Formula, Symmetry, Case, Theory, Remark, Result, observed
orthorhombic VMo3S8, Imm2, "+1.5% uniaxial strain along [001], other dimensions held", PBE+D3(BJ), -, electronic DOS in a window of about ±0.4 eV centered on the Fermi energy 0.242 states/eV per atom; strain energy Es 2.465 meV per atom; uniaxial stress (tension positive) 3.183 GPa, -
monoclinic ReMoW2Te8, Pm, -0.8% uniaxial strain along [100], PBE+D3(BJ), -, electronic DOS in a window of about ±0.4 eV centered on the Fermi energy 0.359 states/eV per atom; strain energy Es 0.741 meV per atom; uniaxial stress (tension positive) -1.128 GPa, -
tetragonal Ni3Pt2CoSi6, P4mm, -1% biaxial strain in the (001) plane, PBEsol, -, electronic DOS in a window of about ±0.4 eV centered on the Fermi energy 0.291 states/eV per atom; strain energy Es 2.439 meV per atom; mean in-plane stress σ∥ (positive = tensile) -3.105 GPa, -
orthorhombic V3HfO8, Pmmm, "+4.5% biaxial strain in the (001) plane, other dimensions held", PBEsol, doubtful, electronic DOS in a window of about ±0.4 eV centered on the Fermi energy 0.593 states/eV per atom; spin polarization around the Fermi energy 98.60 %; strain energy Es 71.11 meV per atom, -
hexagonal Sc5Si3, P63/mcm, -, LDA (VWN), -, electronic DOS in a window of about ±0.4 eV centered on the Fermi energy 0.730 states/eV per atom, -
trigonal Sn2Si4C5Ge, P3m1, -, rev-vdW-DF2, -, electronic DOS in a window of about ±0.4 eV centered on the Fermi energy 0.164 states/eV per atom, -
gamma′-Fe4C, -, no spin, PBE, -, electronic DOS in a window of about ±0.4 eV centered on the Fermi energy 2.058 states/eV per atom; total energy with respect to the ferromagnetically initialised solution 302.5 meV per Fe atom, -
monoclinic VTa3Ti4C8, C2/m, -2.4% uniaxial strain along [001], LDA, "doubtful: the average over energy may be far from the value at the Fermi level itself, and can even change the other way", electronic DOS in a window of about ±0.4 eV centered on the Fermi energy 0.338 states/eV per atom, -
monoclinic Mo3Hf3CN5, P2/m, -, r2SCAN+rVV10, -, electronic DOS in a window of about ±0.4 eV centered on the Fermi energy 0.370 states/eV per atom, -
hexagonal Co6TiGe6, P6/mmm, -1.5% biaxial strain in the (0001) plane, PBEsol, -, electronic DOS in a window of about ±0.4 eV centered on the Fermi energy 0.772 states/eV per atom; strain energy Es 7.260 meV per atom; mean in-plane stress σ∥ (positive = tensile) -5.925 GPa, -
trigonal Zr2W2S5Se3, P3m1, -, GFN1-xTB (tight binding), doubtful: it relaxed to a cell whose proportions differ from the given one's by over 8%, electronic DOS in a window of about ±0.4 eV centered on the Fermi energy 0.299 states/eV per atom; Hill shear modulus 22.70 GPa; Hill-averaged Young's modulus 60.00 GPa; C11 142.6 GPa; C12 51.53 GPa; C13 17.02 GPa, -
rhombohedral Ti6HfC7, R-3m, at 8 GPa, PBE, -, electronic DOS in a window of about ±0.4 eV centered on the Fermi energy 0.160 states/eV per atom, -
trigonal Mo3WHf2N6, P3m1, at 2 GPa, TPSS, -, electronic DOS in a window of about ±0.4 eV centered on the Fermi energy 0.354 states/eV per atom, -
orthorhombic PbZnCu2S4, Pmn21, -, PBEsol, -, electronic DOS in a window of about ±0.4 eV centered on the Fermi energy 0.416 states/eV per atom, -
WSi3C4, P3m1, +1.5% biaxial strain in the (0001) plane, PBE, -, electronic DOS in a window of about ±0.4 eV centered on the Fermi energy 0.194 states/eV per atom; strain energy Es 7.576 meV per atom; mean in-plane stress σ∥ (positive = tensile) 7.108 GPa, -
hexagonal NiCoMo2P2, P-62m, at 6 GPa, r²SCAN, -, electronic DOS in a window of about ±0.4 eV centered on the Fermi energy 0.547 states/eV per atom, -
orthorhombic ferric arsenate (FeAsO4), Cmcm, -, PBEsol, -, electronic DOS in a window of about ±0.4 eV centered on the Fermi energy 0.323 states/eV per atom; spin polarization around the Fermi energy -4.55 %; maximum spin magnetic moment on a single atom 3.811 Bohr magnetons, "FeAsO4 (P21/c): ordered moment = 4.01 μB (for Fe, 4.2 K, time-of-flight neutron powder diffraction)"
simple cubic bismuth, -, -, r²SCAN, -, electronic DOS in a window of about ±0.4 eV centered on the Fermi energy 0.607 states/eV per atom, -
monoclinic Sn4Ni3Co3TeS3, Cm, -0.8% uniaxial strain along [010], PBE, -, electronic DOS in a window of about ±0.4 eV centered on the Fermi energy 0.651 states/eV per atom; strain energy Es 0.335 meV per atom; uniaxial stress (tension positive) -0.814 GPa, -
trigonal ZrWS4, P-3m1, -, r2SCAN+D3(BJ), -, electronic DOS in a window of about ±0.4 eV centered on the Fermi energy 0.126 states/eV per atom, -
monoclinic Ni2CoFeB4, Cm, -, LDA, -, electronic DOS in a window of about ±0.4 eV centered on the Fermi energy 0.463 states/eV per atom; spin polarization around the Fermi energy -7.22 %; maximum spin magnetic moment on a single atom 1.227 Bohr magnetons, -
orthorhombic TaNb2GeO8, Pmm2, at 4 GPa, PBE, -, electronic DOS in a window of about ±0.4 eV centered on the Fermi energy 0.363 states/eV per atom, -
Hf5ZrN6, P2/m, -1% biaxial strain in the (001) plane, PBEsol, -, electronic DOS in a window of about ±0.4 eV centered on the Fermi energy 0.277 states/eV per atom; strain energy Es 3.778 meV per atom; mean in-plane stress σ∥ (positive = tensile) -5.050 GPa, -
cubic nickel chromite (NiCr2O4), Fd-3m, +1.5% biaxial strain in the (001) plane, PBEsol, -, electronic DOS in a window of about ±0.4 eV centered on the Fermi energy 0.507 states/eV per atom; spin polarization around the Fermi energy 97.57 %; maximum spin magnetic moment on a single atom 2.645 Bohr magnetons; strain energy Es 1.990 meV per atom; mean in-plane stress σ∥ (positive = tensile) 2.549 GPa, "unstrained NiCr2O4 (Fddd): ordered moment = 1.83 μB (for Ni, 2 K, neutron powder diffraction)"